Computed values

At the HSE06@PBE level, the (110) surface of Mg2Si (space group Fm-3m) (11.2 Å film) shows a calculated band gap of 0.74 eV. Experimentally, bulk Mg2Si (Fm-3m) has a band gap of 0.77 eV (extrapolated to 0 K).